DFT results

monoclinic CdZnGa₄O₈ (#12), biaxial ε∥ = +1%, (001) plane by DFT (PBE) → mean electron mass 0.18 m_e
orthorhombic InGa₂Sb₃ (#44) by r2SCAN meta-GGA → density 5.552 g/cm³, mean distance to the nearest neighbour 2.684 Å, lattice constant a 4.433 Å, lattice constant b 13.30 Å, lattice constant c 6.285 Å, mean distance from the Sb site to its 4 nearest neighbours 2.719 Å
monoclinic Hf₃Nb₄C₃N₄ (#8), +0.5% uniaxial deformation along [010] by r2SCAN meta-GGA → calculated band gap 0.00 eV
rhombohedral BiAlO₃ (#161) by WC (remark: doubtful: it includes the strain energy of another functional's geometry) → energy of formation -2.22 eV/atom
tetragonal BeO (#136), biaxial ε∥ = +1%, (001) plane by r2SCAN meta-GGA → volume 7.2 Å³/atom; vs lab value: unstrained BeO (P42/mnm): volume = 6.97 Å³/atom (diffraction)
cubic SrHfO₃ by DFT-LDA → calculated smallest direct gap 4.016 eV; vs lab value: SrHfO3 (Pnma): band gap = 6.1 eV (film, spectroscopic ellipsometry)
hexagonal HfO₂ (#181) by DFT (PBE) → lattice constant a 6.173 Å, lattice constant c 6.782 Å, density 4.685 g/cm³, mean distance to the nearest neighbour 1.950 Å, shortest distance from Hf to its first shell of neighbours 1.950 Å, longest distance from Hf to its first shell of neighbours 1.950 Å; vs lab value: HfO2 (tetragonal, P42/nmc): density = 10.01 g/cm³ (high-temperature phase)
orthorhombic Sn₄CSi₃ (#25) by LAK (remark: doubtful: it includes the strain energy of another functional's geometry) → energy of formation 0.49 eV/atom
trigonal MgZnO₂ (#156), P3m1 site ordering, fraction of unlike pairs = 50% by DFT (PBEsol) → volume 11.9 Å³/atom
K2Bi2Co2O7 (C2/m) by PBE+U → net moment 0.00 μB/atom
orthorhombic Sc₄InN₅ (#71) by r2SCAN meta-GGA → mean electron mass 0.34 m_e
trigonal Y₂InN₃ (#164) by GW (G0W0@PBE) → calculated smallest direct gap 2.656 eV
monoclinic GeSiO₄ (#5), under 12 GPa pressure by RPBE → calculated band gap 4.36 eV
hexagonal CoCu₃ (#194) by DFT-LDA → net moment 0.33 μB/atom
rhombohedral BiVO₃ (#160) by MACE-MPA-0 (machine-learned potential) → elastic constant C44 24.37 GPa
vacancy-ordered double perovskite Cs2SnBr6 (Fm-3m) by DFT (PBEsol) → Poisson's ratio (Hill average) 0.266, longitudinal speed of sound in a polycrystal 2.058 km/s, transverse speed of sound in a polycrystal 1.162 km/s, elastic Debye temperature 117.6 K
tetragonal Tl₃ZnCl₅ (#140) by DFT (PBEsol) (remark: doubtful) → hole mass (harmonic mean over directions) 1.220 m_e
hexagonal CoCu (#187), -0.8% uniaxial deformation along [11-20] by DFT (PBE) → density of states within about 0.2 eV of the Fermi level 0.978 states/eV per atom, mean Fermi velocity 3.199 10⁵ m/s, spin polarisation near the Fermi level -64.93 %, largest spin moment on one atom 1.597 μB
rhombohedral CdZn₂S₃ (#146), biaxial ε∥ = +2%, (0001) plane by DFT (PBE) → lattice constant a 6.995 Å, lattice constant c 19.24 Å, density 4.148 g/cm³, mean distance to the nearest neighbour 2.407 Å, shortest distance from Zn to its first shell of neighbours 2.359 Å, longest distance from Zn to its first shell of neighbours 2.448 Å
orthorhombic Fe₃Pt₄Ni₅ (#47), +2.4% uniaxial deformation along [001] by DFT (PBEsol) → lattice constant a 3.597 Å, lattice constant b 3.666 Å, lattice constant c 11.31 Å, density 13.81 g/cm³, mean distance to the nearest neighbour 2.566 Å, shortest distance from Pt to its first shell of neighbours 2.564 Å
B2 RuGa (Pm-3m) by DFT (PBE) → density of states within about 0.2 eV of the Fermi level 0.938 states/eV per atom, mean Fermi velocity 4.625 10⁵ m/s, Drude plasma energy (mean over directions) 7.308 eV, resistivity times mean free path, ρλ (mean over directions) 5.822 10⁻¹⁶ Ω m²
Pb5Ge2Si5 (P3m1), at 6 GPa by DFT-LDA → change in volume -8.943 %
hexagonal NiSe, biaxial ε∥ = -2%, (0001) plane by PET-OMat-S (machine-learned potential) → energy relative to the unstrained cell 6.146 meV/atom, mean in-plane stress, positive in tension -3.205 GPa
Ni4MgGe (P-6m2) by WC → volume 11.8 Å³/atom
monoclinic HgCu₃S₄ (#6), under 4.5 GPa pressure by DFT (PBE) → density of states within about 0.2 eV of the Fermi level 0.649 states/eV per atom
ZrSi3C2Ge2 (Amm2) by DFT (PBE) → volume 16.9 Å³/atom
orthorhombic NaLiC₂ (#44), biaxial ε∥ = +3%, (010) plane by r2SCAN+D3(BJ) → volume 15.4 Å³/atom
MnCoSb4 (P2/m), -2% uniaxial strain along [100] by DFT (PBEsol) → volume 20.2 Å³/atom
rhombohedral HgRuAs₂ (#160) by DFT (PBEsol) → volume 23.2 Å³/atom
tetragonal In₂GaScN₄ (#82) by SevenNet-l3i5 (machine-learned potential) → energy of formation -0.48 eV/atom
orthorhombic LaNbO₄ (#26) by PBEsol+U → calculated band gap 2.67 eV; vs lab value: LaNbO4 (monoclinic fergusonite, C2/c): band gap = 4.35 eV (powder, UV-vis diffuse reflectance)
zinc-blende CdTe (#216) by HSE06@PBE → calculated smallest direct gap 1.449 eV; vs lab value: band gap = 1.45 eV (bulk)